When Sc2O3 [R-3c] is calculated with rigid-ion Morse (force field), the Hill shear modulus is 99.21 GPa, the VRH Young's modulus is 256.8 GPa, the C11 is 339.5 GPa, the C12 is 149.8 GPa, the C13 is 146.9 GPa and the C33 is 306.1 GPa. In the lab, Sc2O3 (Ia-3) shows a Young's modulus of 229 GPa (powder, sonic resonance). In the lab, Sc2O3 (cubic, Ia-3) shows a shear modulus of 90 GPa (293 K).